Computed values

## 1T-VS2 (space group P-3m1), P substituting for S, 1 in 18
r2SCAN+D3(BJ) results
substitution energy E_sub: 1.46 eV

## zincite (ZnO), (10-10) facet, d_slab = 5.7 Å
HSE06@PBE results
IP: 7.31 eV
experiment: ionisation energy 7.82 eV ((10-10) face)

## MgSnI5Br, sheet
DFT-HSE06 results
remark: doubtful: it includes the strain energy of another functional's geometry
enthalpy of mixing from the two-dimensional end members MgSnBr6 and MgSnI6 of the same structure type: 2.446 meV atom⁻¹

## orthorhombic GaAl3P3As (space group #25), neutral vacant Ga site, vs. pure elements, 32 atoms/cell
PBEsol+D3(BJ) results
remark: doubtful: it includes the strain energy of another functional's geometry
energy of formation: 4.87 eV

## rhombohedral CsCrS2 (space group #166), P dopant on a S site, substitution level 1/14
r2SCAN+rVV10 results
net spin magnetisation per cell: 20 Bohr magnetons
largest on-site spin moment: 2.879 Bohr magnetons

## MgCu2 Laves phase, Ni dopant on a Cu site, substitution level 1/16
DFT-PBE results
substitution energy E_sub: -0.09 eV

## tetragonal VIr3 (space group #139), (100) facet, d_slab = 3.8 Å
DFT-r2SCAN results
work function: 5.02 eV

## rhombohedral BaAlBTiO6 (space group #146)
DFT-PBEsol results
remark: doubtful
hole effective mass (harmonic mean over directions): 6.331 m₀

## monoclinic RuNiGe2 (space group #4), (001) facet, d_slab = 9.5 Å
DFT-PBEsol results
work function: 4.57 eV

## rhombohedral Li4Mg3Cd (space group #166), neutral vacant Li site (next to 1 Cd, 6 Li and 7 Mg), periodic cell with 32 atoms
DFT-PBE results
N(E) within ~0.4 eV of EF: 0.372 states/eV per atom

## Au5Ag, (100) film, about 14 Å thick ({111} on the underlying cubic axes), with Pt for the outermost Au
DFT-PBE results
calculated VBM–CBM gap: 0.00 eV

## PdNi2 (space group I4/mmm)
DFT-PBE results
lattice parameter along the a axis: 2.656 Å
c lattice constant: 10.62 Å
ρ: 9.927 g/cm^3
average nearest-neighbor distance: 2.516 Å
minimum atomic pair distance r_min: 2.449 Å

## 1T-HfS2 (space group #164), 2D slab, layer count 4
DFT-HSE06 results
calculated VBM–CBM gap: 1.86 eV
experiment: bulk HfS2 (P-3m1): band gap 1.96 eV (indirect)

## Ga4Te3S (space group P3m1)
PBE+D3(BJ) results
volume: 27.8 Å³/atom

## orthorhombic BaFe2S3 (space group #63)
DFT-r2SCAN results
remark: doubtful: it includes the strain energy of another functional's geometry
E_form: -0.97 eV/atom

## rhombohedral In2O3, (0001) facet, d_slab = 14.8 Å
MACE-MPA-0+D3(BJ) (machine-learned potential) results
surface energy σ: 1.47 J/m2

## monoclinic InAlO3 (space group #12), (100) facet, d_slab = 6.3 Å
PBE0@PBE results
calculated VBM–CBM gap: 4.93 eV

## WGeSi, (010)-oriented film, t_film ≈ 8 Å, surface ∥ parent {001}_tet, Ta replacing the outermost Ge
DFT-r2SCAN results
N(E) within ~0.2 eV of EF: 0.394 states/eV per atom

## tetragonal PdSi (space group #129), (001) facet, d_slab = 5.0 Å
DFT-PBE results
average nearest-neighbor distance: 2.462 Å
slab thickness d between the centres of the outermost atoms: 3.080 Å
minimum atomic pair distance r_min: 2.462 Å

## triclinic InGa3TeSe3 (space group #1), neutral vacant Se site (site 6 of 6), vs. pure elements, 32 atoms/cell
PET-MAD-S 1.6+D3(BJ) (machine-learned potential) results
energy of formation: 2.48 eV

## TaNbC2 (space group R-3m)
DFT-PBEsol results
N(E) within ~0.2 eV of EF: 0.339 states/eV per atom
average electron speed at the Fermi level: 7.454 10⁵ m/s

## VTaC2 (space group R-3m), (11-20) surface, 6.2 Å film
DFT-PBEsol results
work function: 4.33 eV

## cubic Ge7C (space group #215)
DFT-PBE results
N(E) within ~0.4 eV of EF: 0.131 states/eV per atom
GH: 48.76 GPa
Hill-averaged Young's modulus: 119.8 GPa
maximum zone-centre phonon frequency ω_max of the modelled cell: 481.4 1/cm
enthalpy of mixing ΔH_mix with respect to pure Fd-3m carbon and Fd-3m germanium: 304.0 meV atom⁻¹
Poisson's ratio from the Hill-averaged bulk and shear moduli: 0.228

## orthorhombic Ge5Si9 (space group #44)
GFN1-xTB (tight binding) results
GH: 41.73 GPa
Hill-averaged Young's modulus: 106.6 GPa

## Sb2TeSe2, sheet
DFT-PBEsol results
average nearest-neighbor distance: 2.738 Å
separation of the outermost nuclei along the surface normal: 6.693 Å
lattice parameter along the a axis: 4.070 Å
cell parameter along the b axis: 9.677 Å
mean Se–neighbor distance (3 nearest neighbors): 2.811 Å
mean Te–neighbor distance (3 nearest neighbors): 2.971 Å

## GeSiO4 (space group C2)
HSE06@PBE results
calculated VBM–CBM gap: 6.02 eV

## K4AgAuAs2 (space group C2/m)
PET-MAD-S 1.6 (machine-learned potential) results
incompressibility: 24 GPa

## rhombohedral Ge4Si3C (space group #160)
GFN1-xTB (tight binding) results
N(E) within ~0.4 eV of EF: 0.129 states/eV per atom

## trigonal Mo4S5Se3 (space group #156), neutral vacant S site (site 5 of 5), periodic cell with 36 atoms
rev-vdW-DF2 results
mean outward NN displacement Δr around the defect: 0.004 Å
largest displacement of a host atom: 0.086 Å

## SnCd2Se2Te (space group P3m1), (11-20) surface, 6.3 Å film
DFT-PBEsol results
N(E) within ~0.2 eV of EF: 0.301 states/eV per atom

## monoclinic La2Ti2SiO9 (space group #12), neutral vacant La site (7-fold site), periodic cell with 28 atoms
r2SCAN+rVV10 results
net spin magnetisation per cell: 3 Bohr magnetons
largest on-site spin moment: 0.676 Bohr magnetons

## cubic Au2S (space group #224)
DFT-PBE results
calculated largest Eg near the Fermi energy: 1.978 eV
calculated highest occupied to lowest unoccupied eigenvalue gap: 1.978 eV